First-principles data

[r2SCAN] CsPbF3 (R3c): V/N = 22.1 Å³/atom; vs experiment: volume 21.84 Å³/atom (diffraction)
[G0W0 with the Wannier-Mott model (from r²SCAN)] MgCdSiSe₄ (I4̄, No. 82) (remark: estimated for the indirect exciton, with the direct one at 3.39 eV, and with the binding by the Wannier-Mott model): calculated optical band gap (G0W0-BSE) = 3.29 eV
[a fit to the RPA's screening (on r²SCAN's bands)] ilmenite-type NaMgCl₃: screening wavenumber = 1.28 Å⁻¹
[r²SCAN+rVV10] ThAs(100) surface (Fm3̄m, No. 225): workfunction = 3.12 eV
[r²SCAN+rVV10] Ir4Cd2B3 (Amm2): magnetic moment per atom = 0.00 μ_B/atom
[VASP (PBE)] layer of Ga₂₅In₁₁N₃₆ 10 nm thick containing barium impurities: level position in the gap, E_t − E_VBM = 0.4926 eV, log₁₀ of the Shockley-Read-Hall (SRH) carrier lifetime = -4.36 s, log₁₀ IQE at 10 A/cm² = 1.93 %
[VASP (LDA)] knock-on displacement of aluminum in silicon: displacement threshold energy = 8.00 eV, Frenkel-pair formation energy E_FP = 4.87 eV, activation energy for return = 0.704 eV, pair relaxation volume ΔV_rel = -19.8 Å³
[r2SCAN] NaCl-type PaAs: heat of formation = -1.21 eV atom⁻¹